rock salt SrO (space group Fm3̄m), -3% (001) biaxial strain by GW (G₀W₀@PBE) => computed VBM–CBM gap 4.79 eV; vs lab value: unstrained SrO (Fm-3m): band gap 5.8 eV
Ir2CS (space group P63/mmc) by PBE => computed VBM–CBM gap 0.00 eV
delafossite CuLaO₂ (space group R3̄m) by PBEsol => unit-cell parameter a 3.819 Å, lattice constant c 16.81 Å, crystallographic density Dx 5.502 g/cm^3, mean NN distance 1.952 Å; vs lab value: a = 3.833, c = 17.092 Å (delafossite)
Zn₂MgO₃ (space group I4̄m2), +1% (100) biaxial strain by LDA => E_strain 1.704 meV/atom, mean in-plane normal stress in the tension-positive convention 2.335 GPa
CdO (space group Fm-3m), +0.75% biaxial strain in the (111) plane by PBEsol (remark: doubtful) => near-Fermi-level density of states (DOS, window half-width ≈ 0.2 eV) 0.045 states/eV per atom
NbHfC₂ (space group I4₁/amd) by LDA => computed VBM–CBM gap 0.00 eV
AlCu₂Ru (space group F4̄3m) by MACE-MPA-0 (machine-learned potential) => ΔHf -0.16 eV/atom
zinc blende BN, at 2 GPa by PBEsol => VRH shear modulus G 391.8 GPa, Hill-averaged Young's modulus 882.1 GPa, elastic modulus C11 801.5 GPa, elastic modulus C12 188.6 GPa, elastic modulus C44 461.8 GPa; vs lab value: BN (F-43m) at ambient pressure: C12 190 GPa; BN (cubic, F-43m) at ambient pressure: shear modulus 409 GPa, Young's modulus 850 GPa (ceramic, 298 K), C11 820 GPa (298 K), C44 480 GPa
PdAuInGe (space group P3m1) by PBEsol => mean ρ0 × λ over crystal directions 10.51 10⁻¹⁶ Ω m², bulk resistivity × MFP, basal plane 9.538 10⁻¹⁶ Ω m², ρλ product along [001] 13.18 10⁻¹⁶ Ω m², ν_VRH 0.442
Li2O (space group Fm-3m), +1.5% shear strain between [001] and [110] by PBE => E_strain 0.323 meV/atom, τ 0.845 GPa
hcp Sc by r2SCAN => phonon-induced electrical resistivity parallel to the basal plane at 300 K 84.06 μΩ cm, c-axis resistivity due to electron-phonon scattering at 300 K 34.69 μΩ cm, electron-phonon coupling constant λ 0.628, electronic MFP λe (T = 300 K) 1.879 nm; vs lab value: resistivity 70.9 μΩ cm (in the basal plane, 295 K, handbook value), resistivity 28.69 μΩ cm (hcp (α), single crystal, along c, 298 K)
TaTiN (space group P3m1) by PET-OMat-S (machine-learned potential) => elastic modulus C44 85.54 GPa, ν_VRH 0.299, speed of sound (longitudinal, polycrystalline) 5.866 km/s, vt (polycrystal) 3.139 km/s, elastic-constant Debye temperature TD 444.3 K
β-brass (ZnCu) (space group Pm3̄m), +2% (111) biaxial strain by PBEsol => bulk resistivity × MFP, basal plane 7.146 10⁻¹⁶ Ω m², ρλ product along [001] 7.044 10⁻¹⁶ Ω m², E_strain 7.856 meV/atom, mean in-plane normal stress in the tension-positive convention 5.302 GPa
AlScN₂ (space group P4̄m2) by GW (G₀W₀@PBE) => computed Eg^dir 4.158 eV
Li3In2 (space group R-3m) by r2SCAN => intrinsic resistivity at 300 K 11.9 μΩ cm
CuPtIrRu (space group P3m1) by PBEsol (remark: without LO-TO splitting) => highest-frequency Γ mode without LO–TO splitting 264 cm-1
zinc-blende CdTe (space group F-43m), -1% uniaxial strain along [111] by revTPSS => atomic volume 35.1 Å³ per atom; vs lab value: unstrained CdTe (F-43m): volume 34.01 Å³/atom (diffraction)
B3As2N (space group P3m1) by r2SCAN => atomic volume 11.2 Å³ per atom
Ta2Si (space group I4/mcm) by PBEsol => atomic volume 15.8 Å³ per atom
cubic NbC, +1.6% (001) biaxial strain by r2SCAN => bulk resistivity × MFP, basal plane 7.292 10⁻¹⁶ Ω m², ρλ product along [001] 7.179 10⁻¹⁶ Ω m², E_strain 11.84 meV/atom, mean in-plane normal stress in the tension-positive convention 10.32 GPa
NbP₂ (space group P6/mmm) by PET-MAD-S 1.6 (machine-learned potential) => atomic volume 14.8 Å³ per atom
Cu2Al3 (space group P-3m1), +1% biaxial strain in the (0001) plane by PBE => computed VBM–CBM gap 0.00 eV
Hf₂CP (space group R3̄m) by r2SCAN (remark: doubtful: it includes the strain energy of another functional's geometry) => ΔHf -1.22 eV/atom
L21 InPd₂Sc by vdW-DF2 => near-Fermi-level density of states (DOS, window half-width ≈ 0.2 eV) 0.591 states/eV per atom, average vF 5.909 10⁵ m/s
alpha-quartz SiO₂ (space group P3₁21), +2.4% (0001) biaxial strain by GW (G₀W₀@PBEsol) => computed Eg^dir 9.120 eV; vs lab value: unstrained SiO2 (P42/mnm): optical gap 8.75 eV (single crystal, 290 K, optical absorption threshold)
TlO₄Cl (space group F4̄3m) by HSE06@PBE => computed Eg^dir 6.418 eV
cristobalite-like BPO₄ by r²SCAN+rVV10 => bulk modulus 67 GPa; vs lab value: bulk modulus 56 GPa (powder, high-pressure X-ray diffraction)
YKS₂ (space group R3̄m) by PBEsol => elastic modulus C13 25.98 GPa, elastic modulus C33 77.50 GPa, elastic modulus C44 28.97 GPa, ν_VRH 0.236, speed of sound (longitudinal, polycrystalline) 5.237 km/s, vt (polycrystal) 3.077 km/s
hcp Y (space group P63/mmc) by PBE => near-Fermi-level density of states (DOS, window half-width ≈ 0.2 eV) 1.991 states/eV per atom, average vF 2.565 10⁵ m/s
rock salt SrSe by PBE (remark: without LO-TO splitting) => highest-frequency Γ mode without LO–TO splitting 131 cm-1; vs lab value: zone-centre TO phonon 141 cm⁻¹
Heusler Pd₂LiGe (space group Fm3̄m) by LDA => near-Fermi-level density of states (DOS, window half-width ≈ 0.2 eV) 0.435 states/eV per atom, average vF 7.284 10⁵ m/s
RbH (space group Fm-3m), on the lattice of KH by PBEsol (remark: without LO-TO splitting) => highest-frequency Γ mode without LO–TO splitting 576 cm-1